DFT results

HfSn3S8, sheet / HSE06@PBE / IP 7.23 eV
RuIr2TaO8 (Cmm2) / DFT (PBEsol) / heat of formation -1.45 eV/atom
GeSi3 (C2/m), +0.75% uniaxial strain along [100] / HSE06@PBE / computed smallest direct gap 1.408 eV
α-germanium selenide, -3% uniaxial strain along [001] / MS2 / computed bandgap 0.57 eV [experimental value: unstrained GeSe (Pnma): band gap = 1.13 eV (single crystal, room-temperature absorption)]
zinc-blende GaAs (F-43m) / PW91 / V/N 24.2 A^3/atom [experimental value: volume = 22.59 Å³/atom (diffraction)]
CaLi9Co2 (P6/mmm) / MACE-MPA-0 (machine-learned potential) / V/N 18.0 A^3/atom
Nb2AlC MAX phase (P63/mmc), at 12 GPa / PET-MAD-S 1.6 (machine-learned potential) / lowest zone-center optical phonon frequency (negative if imaginary) 94.49 cm-1
Hg2CuTi-type Ti2CoSi / DFT-LDA / net magnetic moment μ 0.73 μB/atom
LiFePO4 (Pnma) / PBE+U / V/N 10.8 A^3/atom [experimental value: volume = 10.39 Å³/atom (293 K, diffraction)]
CoZn (P-6m2), +2.25% biaxial strain in the (0001) plane / DFT (PBEsol) / V/N 12.0 A^3/atom
GdGa (Cmcm), +1% biaxial strain in the (001) plane / DFT (PBEsol) / net magnetic moment μ 3.74 μB/atom
WV3Se7Te (P3m1), on the lattice of WMo3Se7Te / DFT-LDA / DOS within ~0.4 eV of E_F 0.548 states/eV per atom / spin polarisation in the vicinity of the Fermi level -11.17 % / largest local magnetic moment (spin contribution) 0.569 Bohr magnetons
CoFe (Fd-3m) / RPBE (remark: doubtful: it includes the strain energy of another functional's geometry) / heat of formation 0.13 eV/atom
Sn2HfTiO6 (I4mm) / MACE-MPA-0 (machine-learned potential) (remark: without LO-TO splitting) / highest phonon wavenumber at q = 0 (without LO–TO splitting) 775 cm-1
Mg7V (I4/mmm), +2.4% biaxial strain in the (110) plane / DFT (PBE) / net magnetic moment μ 0.00 μB/atom
Li6In5Al (P3m1) / DFT (PBE) / unit cell dimension a 4.814 angstrom / length of lattice vector c 11.72 angstrom / mass per unit volume 4.538 g/cm3 / average distance from each atom to its closest neighbor 2.882 angstrom / shortest bond length from In to its first coordination sphere 2.839 angstrom / d_max from In to its first coordination shell 3.483 angstrom
wurtzite aluminum arsenide, -2.4% uniaxial strain along [11-20] / DFT (PBEsol) / mean transverse strain ε_trans 0.596 %
iron telluride (P63/mmc) / r2SCAN meta-GGA (remark: doubtful) / largest local magnetic moment (spin contribution) 2.836 Bohr magnetons [experimental value: FeTe (P4/nmm): ordered moment = 2 μB (for Fe, approximate value, slight excess Fe, neutron diffraction)]
TaNb2N3 (Immm), at 6 GPa / r2SCAN meta-GGA / d_max from Ta to its first coordination shell 2.189 angstrom / ΔV/V -1.830 %
HZO (R-3m), at 6 GPa / r2SCAN meta-GGA / computed smallest direct gap 4.222 eV
AlIn2GaN4 (Cm) / PET-MAD-S 1.6+D3(BJ) (machine-learned potential) / V/N 13.0 A^3/atom
W3MoS4Se4 (Pm), -1.5% uniaxial strain along [010] / PBE+D3(BJ) / hole effective mass m_h* harmonically averaged over directions 0.818 mₑ / E(ε) − E(0) 2.962 meV/atom / uniaxial stress (+ tensile, − compressive) -3.357 GPa
Zr2TiN2O (I4/mmm) / SevenNet-l3i5 (machine-learned potential) / second-order elastic constant C44 55.19 GPa / ν (Hill average) 0.347 / longitudinal sound speed in the polycrystalline material 7.395 km/s / polycrystalline transverse sound velocity 3.579 km/s / θ_D from elastic constants 530.9 K
TaAlCo4 (F-43m) / DFT (PBE) / net magnetic moment μ 0.12 μB/atom